Simulation summary

DFT-PBEsol gives Cd3 Mg1 Se1 Te3 (Pmm2) (uniaxially strained by -2% along [010]) an E_strained − E_unstrained of 1.656 meV per atom and a uniaxial tensile stress (negative in compression) of -0.824 GPa. DFT-HSE06 predicts that As2 Ga4 In1 Sb3 (Imm2) (biaxial ε_∥ = -1%, (001) plane) has a calculated smallest direct gap of 0.454 eV, an E_strained − E_unstrained of 1.664 meV per atom and a mean in-plane normal stress in the tension-positive convention of -0.982 GPa. PET-OMat-S+D3(BJ) (machine-learned potential) predicts that Bi1 Se3 Sn1 (R3̄) has a bulk modulus K of 30 GPa. DFT-PBEsol gives Ca1 Pd2 (Imma) a lowest zone-center optical phonon frequency (negative if imaginary) of 52.19 cm-1. mTASK predicts that ZrSi2-type hafnium digermanide has a mean density of states in a window of roughly ±0.2 eV centred on E_F of 0.241 states/eV per atom. optPBE-vdW gives Cu1 Pd1 Sc1 (I4mm) a mean density of states in a window of roughly ±0.2 eV centred on E_F of 0.609 states/eV per atom and a Fermi velocity averaged over the Fermi surface of 3.974 10⁵ m/s. r2SCAN+rVV10 predicts that Cu1 Hf1 (P4/nmm) has a ΔH_f of -0.2 eV atom⁻¹. MACE-MPA-0 (machine-learned potential) predicts that Zn2SnSiN4 (I-4) (+1% biaxial strain in the (001) plane) has a mean atomic volume of 12 Å³ per atom. DFT (LDA) gives Pt1 Ta1 (Pmma) a Fermi velocity averaged over the Fermi surface of 3.932 10⁵ m/s. DFT-HSE06 gives Be1 Se2 Zn1 (R3̄m) a ΔH_f of -0.4 eV atom⁻¹. N12 gives Hg3 Te4 Zn1 (Amm2) a lowest zone-center optical phonon frequency (negative if imaginary) of 10.83 cm-1. SevenNet-0+D3(BJ) (machine-learned potential) gives Au2 Cd1 Se2 Si1 Te2 (C2) a mean atomic volume of 26 Å³ per atom. CHGNet 0.3.0 (machine-learned potential) predicts that Ba1 Cu3 O4 (Cmmm) (+4.5% uniaxial deformation along [001], cell otherwise fixed) (remark: without LO-TO splitting) has a maximum zone-center phonon frequency (no LO-TO splitting) of 504 cm-1. DFT-r2SCAN gives hexagonal MnCoGe (uniaxially strained by +3% along [112̄0]) a mean atomic volume of 13 Å³ per atom. HSE06+BSE gives Br4 Ca1 Sn1 (C2/m) a refractive index n at 589 nm with electron-hole interaction of 2.368. DFT-r2SCAN predicts that Co2 Fe1 Pb1 (Fm3̄m) has a magnetic moment of 1.5 μ_B/atom. PET-OMAD-S (machine-learned potential) predicts that Cd1 Hg1 S4 Zn2 (P4̄2m) has a mean atomic volume of 22 Å³ per atom. SCAN predicts that Hf1 Pd1 Rh1 Zn1 (I4̄m2) has a ΔH_f of -0.8 eV atom⁻¹. mBEEF predicts that F6 Hf1 Sr1 (Fm3̄m) has an electron effective mass m* of 0.68 mₑ. DFT-PBEsol gives BiSb3In4O12 (Pm) a hole eff. mass (directional harmonic avg.) of 2.023 mₑ, a Hill-averaged shear modulus G_H of 55.32 GPa, a Hill Young's modulus E_H of 145.2 GPa, a frequency of the highest optical mode at Γ in the computed cell of 563.1 cm-1, a BiInO₃–SbInO₃ mixing energy (Pnma endmembers as reference) of 2.845 meV per atom and a Poisson's ratio ν_H in the Hill approximation of 0.312. DFT (LDA) gives Al1 Ir1 Nb1 Ti1 (F4̄3m) (remark: not the ground state; doubtful) a ΔH_f of -0.4 eV atom⁻¹. Measurements on C2 Li1 O2 (C2/m) find a = 7.107, b = 9.563, c = 3.297 Å (295 K, X-ray powder diffraction, on the paper's own axes). DFT-HSE06 predicts that C2 Li1 O2 (C2/m) has a lattice parameter a of 7.320 Å, a lattice constant b of 9.506 Å, a c-axis lattice parameter of 3.348 Å, a calculated density of 1.854 g cm⁻³, a mean nearest-neighbour (NN) spacing of 1.386 Å and a β (conventional cell) of 104.5 degrees. Experimentally, unstrained CuGaSe2 (I-42d) has a volume of 21.76 Å³/atom (293 K, diffraction). r2SCAN+D3(BJ) gives chalcopyrite copper gallium selenide (biaxial ε_∥ = +2.25%, (110) plane) a mean atomic volume of 22 Å³ per atom. r2SCAN+rVV10 predicts that Ga2 In3 Rh1 (Immm) has a mean atomic volume of 20 Å³ per atom. LAK gives Zr2N2O (I4/mmm) (-0.8% biaxial strain in the (001) plane) an E_strained − E_unstrained of 1.686 meV per atom and a mean in-plane normal stress in the tension-positive convention of -1.648 GPa. DFT-PBEsol gives Y2PtAu (Amm2) (on the lattice of Y2PtCu) a ρ(300 K) of 17 micro-ohm cm. r2SCAN+D3(BJ) predicts that discandium carbide (P6₃mc) has a calculated electronic band gap of 0.0 eV. WC gives Mn6 N1 (P3̄1m) (biaxial ε_∥ = +1.6%, (0001) plane) a mean density of states in a window of roughly ±0.2 eV centred on E_F of 1.093 states/eV per atom. DFT-PBEsol predicts that HfZr2Ru3 (P4/mmm) (-1.5% uniaxial strain along [001]) has a mean density of states in a window of roughly ±0.2 eV centred on E_F of 0.294 states/eV per atom, an E_strained − E_unstrained of 3.723 meV per atom and a uniaxial tensile stress (negative in compression) of -4.758 GPa. DFT-PBEsol gives Ga1 N4 Sc3 (I4/mmm) (at 10 GPa) a lowest zone-center optical phonon frequency (negative if imaginary) of 145.3 cm-1. r2SCANh predicts that AgInSeTe (I212121) has a calculated electronic band gap of 1.0 eV. DFT-HSE06 gives Al1 As2 In3 P2 (Fmm2) a calculated electronic band gap of 1.4 eV.